DFT results

We ran PET-OMat-S (machine-learned potential) on PdNi<sub>3</sub>GeSi<sub>3</sub> (#6) and found that its bulk modulus K is 148 GPa.

We ran SevenNet-0 (machine-learned potential) on InSc<sub>3</sub>O<sub>6</sub> (#6) and found that its bulk modulus K is 151 GPa.

When Co3PtPdNi (Pmm2) is calculated with EAM (force field), the bulk modulus K is 191 GPa.

We ran MACE-MPA-0 (machine-learned potential) on BaNi<sub>2</sub>AsP (#107) and found that its bulk modulus K is 72 GPa.

When WNbO4 (P-421m) is calculated with PET-OMat-S (machine-learned potential) (remark: doubtful: it relaxed to a cell whose proportions differ from the given one's by over 8%), the bulk modulus K is 196 GPa.

When Cu<sub>2</sub>GaScO<sub>4</sub> (#164) is calculated with SevenNet-0 (machine-learned potential), the bulk modulus K is 136 GPa.

When CoPtPd2Si4 (Pm) is calculated with PET-OMat-S (machine-learned potential), the bulk modulus K is 160 GPa.

When MoTi (Pm-3m) is calculated with DFT-PBEsol, the bulk modulus K is 186 GPa.

We ran DFT (LDA) on LiZn (#227) and found that its bulk modulus K is 56 GPa.

When NaSb (P4/mmm) (on the lattice of NaPb) is calculated with MACE-MPA-0 (machine-learned potential), the bulk modulus K is 21 GPa.

We ran DFT-PBE on PbGe2Se3 (P-3m1) and found that its bulk modulus K is 52 GPa.

When AgCd (#187) is calculated with DFT-PBE, the bulk modulus K is 71 GPa.

We ran DFT (LDA) on CaTiO3 (Pm-3m) (on the lattice of PbTiO3) and found that its bulk modulus K is 155 GPa. In the lab, unstrained CaTiO3 (Pnma) shows a bulk modulus of 176 GPa.

We ran PET-OMAD-S (machine-learned potential) on zinc-blende GaSb (F-43m) and found that its bulk modulus K is 48 GPa. As measured, it has a bulk modulus of 57 GPa (zincblende).

We ran DFT-PBE on L12 Ni3Ge (Pm-3m) and found that its bulk modulus K is 189 GPa.

When Mg<sub>2</sub>SnGeO<sub>6</sub> (#146) is calculated with rigid-ion Morse (force field), the bulk modulus K is 165 GPa.

When Au2ScGaSe4 (P-3m1) is calculated with DFT-PBE, the bulk modulus K is 51 GPa.

We ran Tersoff (force field) on Ge3Si11 (R3m) and found that its bulk modulus K is 93 GPa.

When SbB<sub>2</sub>N<sub>3</sub> (#36) is calculated with SevenNet-l3i5 (machine-learned potential), the bulk modulus K is 70 GPa.

We ran MACE-MPA-0 (machine-learned potential) on AlInGa2O6 (P-3m1) and found that its bulk modulus K is 175 GPa.

We ran MACE-MPA-0 (machine-learned potential) on ZrTi<sub>3</sub>CrN<sub>5</sub> (#107) and found that its bulk modulus K is 243 GPa.

We ran PET-MAD-S 1.6 (machine-learned potential) on Ga3Nb3N8 (Pm) and found that its bulk modulus K is 119 GPa.

When Cd<sub>4</sub>SeTe<sub>3</sub> (#123) is calculated with PET-OMat-S (machine-learned potential), the bulk modulus K is 46 GPa.

When La<sub>2</sub>GeCl<sub>2</sub> (#166) is calculated with MACE-MPA-0+D3(BJ) (machine-learned potential), the bulk modulus K is 30 GPa.

We ran MACE-MPA-0+D3(BJ) (machine-learned potential) on In<sub>4</sub>TeSe<sub>2</sub>S (#156) and found that its bulk modulus K is 29 GPa.

When rock-salt ZrN (Fm-3m) is calculated with DFT-PBE, the bulk modulus K is 253 GPa. When it is measured, the bulk modulus is 248 GPa.

When TaMoN<sub>2</sub> (#44) is calculated with MACE-MPA-0 (machine-learned potential), the bulk modulus K is 394 GPa.

When BaSrPb2O6 (Fm-3m) (on the lattice of BaSrTi2O6) is calculated with DFT-PBEsol, the bulk modulus K is 332 GPa.

We ran MACE-MPA-0 (machine-learned potential) on Sn<sub>3</sub>Pb<sub>2</sub>Si (#156) and found that its bulk modulus K is 36 GPa.

When Mg2GeO4 (P-3m1) is calculated with DFT-PBE, the bulk modulus K is 107 GPa. Experiment gives Mg2GeO4 (Pnma) a bulk modulus of 124.6 GPa (powder, synchrotron XRD in a diamond-anvil cell).

When hcp silver is calculated with SevenNet-0 (machine-learned potential), the bulk modulus K is 91 GPa. Experiment gives Ag (Fm-3m) a bulk modulus of 105 GPa (adiabatic).

When Hf<sub>3</sub>NbO<sub>8</sub> (#65) is calculated with MACE-MPA-0 (machine-learned potential), the bulk modulus K is 266 GPa.